Computed values

* InGa5BN7 (R3m): PBEsol calculated minimum direct band gap 0.617 eV
* La2Mn2O5 (lanthanum manganese oxide) (Pbam), using the La2Cu2O5 cell parameters: r2SCAN average nearest-neighbor distance ⟨dNN⟩ 2.071 angstrom, ⟨d⟩ from the Mn site to its 4 NNs 1.962 angstrom
* TiMo3SSe7 (Pm): OFR2 (remark: doubtful: it includes the strain energy of another functional's geometry) formation energy from the elements -0.82 eV/atom
* Cs2Li2NiPdSe4 (Pmm2): r2SCAN (remark: doubtful) hole conductivity effective mass (directional harmonic mean) 2.143 m₀
* TlSe-type InGaTe2 (I4/mcm): MS-PBEl formation energy from the elements -0.26 eV/atom
* Sc-Zr-Nb compound Sc6ZrNb (Pmm2): HSE06 calculated electronic band gap 0.00 eV
* Ni-Pt compound NiPt (Amm2): PBEsol+SOC density of states within about 0.2 eV of the Fermi energy 1.713 states/eV per atom, highest spin moment of any atom 0.752 μ_B, max. abs. orbital moment on a single atom 0.105 μ_B; vs observed: Ni0.5Pt0.5 (alloy, Fm-3m): ordered moment = 0.28 μB (for Ni, magnetic diffuse neutron scattering)
* In2Si2O7 (P2_1/m): EV93 (remark: doubtful) hole conductivity effective mass (directional harmonic mean) 3.938 m₀
* Pb3CdTe4 (lead cadmium telluride) (R-3m): r2SCAN+rVV10 lowest zone-center optical phonon frequency (negative if imaginary) 39.24 cm-1
* Ca2MnO3 (calcium manganese oxide) (Immm), +3.6% uniaxial strain parallel to [010]: PBEsol magnetic moment per atom 0.00 Bohr magnetons per atom
* C12H14N4O6Cd (P-1): DD-r2SCANH calculated electronic band gap 5.94 eV
* Ga4P2AsSb (P3m1), +1.5% biaxial strain parallel to (0001): HSE06 calculated electronic band gap 0.21 eV